First-principles data

Crystal  Space group  System  Method  Energy of formation [eV/atom]  experiment
Pb<sub>2</sub>Au<sub>3</sub>  P-3m1, no. 164  -  r2SCAN+rVV10  0.00  -
V<sub>6</sub>Ta<sub>7</sub>  R-3m, no. 166  -  r2SCAN meta-GGA  -0.06  -
Zn<sub>5</sub>Ir<sub>2</sub>  C2/c, no. 15  -  r2SCAN meta-GGA  -0.24  -
SnZnRb<sub>2</sub>S<sub>4</sub>  I-4, no. 82  -  r2SCAN meta-GGA  -1.06  -
Nb3Co4B7  Cmcm  -  r2SCAN meta-GGA  -0.57  -
NaSi<sub>2</sub>N<sub>3</sub>  Cmc2<sub>1</sub>, no. 36  -  r2SCAN+rVV10  -1.28  -
Pd<sub>5</sub>Fe<sub>4</sub>  I4/mmm, no. 139  -  r2SCAN meta-GGA  -0.09  -
MgEu<sub>2</sub>Li  P4/mmm, no. 123  -  r2SCAN+rVV10  -0.02  -
α-NaOH  Cmcm, no. 63  -  r2SCAN meta-GGA  -1.43  formation enthalpy = -427 kJ/mol (298 K)
Hf5TaC6  C2/m  -  r2SCAN meta-GGA  -1.05  -
Be<sub>12</sub>Ta  I4/mmm, no. 139  -  r2SCAN meta-GGA  -0.15  -
Ga<sub>5</sub>PdTh  P4/mmm, no. 123  -  r2SCAN meta-GGA  -0.50  -
PtCuLa<sub>4</sub>Ba<sub>2</sub>O<sub>10</sub>  Cmmm, no. 65  -  r2SCAN meta-GGA  -2.89  -
GaCu<sub>2</sub>Ba  R-3m, no. 166  -  r2SCAN+rVV10  -0.24  -
TaZr<sub>5</sub>C<sub>6</sub>  C2/m, no. 12  -  r2SCAN meta-GGA  -0.98  -
SnZnCu<sub>2</sub>Te<sub>2</sub>Se<sub>2</sub>  C2, no. 5  -  r2SCAN meta-GGA  -0.36  -
CaY2S4  Pnma  -  HSE06 hybrid DFT  -2.33  -
TaAgRb<sub>2</sub>S<sub>4</sub>  Fddd, no. 70  -  r2SCAN meta-GGA  -1.23  -
Nd4NiMn3O12  P-1  -  r2SCAN+U  -2.88  -
In<sub>3</sub>AgAs<sub>2</sub>S<sub>2</sub>  P-4m2, no. 115  -  r2SCAN+rVV10  -0.43  -
Mg16Sn16SbAs16P15  C2  -  HSEsol  -0.36  -
MgSc<sub>2</sub>N  R-3m, no. 166  spin-unpolarized  r2SCAN meta-GGA  -1.08  -
Pd<sub>3</sub>Zr  Pm-3m, no. 221  -  r2SCAN meta-GGA  -0.82  Pd3Zr (P63/mmc): formation enthalpy = -338 kJ/mol
W<sub>54</sub>N  P4/mmm, no. 123  spin-unpolarized  r2SCAN meta-GGA  0.03  -
Mg<sub>3</sub>Al<sub>4</sub>Mo(HPO<sub>4</sub>)<sub>4</sub>(PO<sub>4</sub>)<sub>4</sub>·8H<sub>2</sub>O  P1, no. 1  -  PBE0  -2.00  -
BaCaTi2O6  Amm2  -  HSE06 hybrid DFT  -3.22  -
ordered ZnTe<sub>0.125</sub>Se<sub>0.875</sub>  F-43m, no. 216  -  r2SCAN meta-GGA  -0.80  -
Sr5Ru19P12  P-62m  -  r2SCAN meta-GGA  -0.70  -
Fe3Ge  Pm-3m  -  r2SCAN meta-GGA  -0.08  -
Cu<sub>20</sub>Sr<sub>3</sub>Sb<sub>11</sub>  F-43m, no. 216  -  r2SCAN meta-GGA  -0.16  -
Cr<sub>2</sub>ThSi<sub>2</sub>C  P4/mmm, no. 123  -  DFT-LDA  -0.56  -
ordered Cd<sub>0.25</sub>Zn<sub>0.75</sub>S  P-43m, no. 215  -  r2SCAN meta-GGA  -0.92  -